DFT results

crystal; symmetry; system; theory; static dielectric constant; observed
zinc-blende scandium(III) nitride; #216; at 4.5 GPa; GGA-PBE; 13.0; ScN (Fm-3m): static permittivity 29.5 (film, spectroscopic ellipsometry)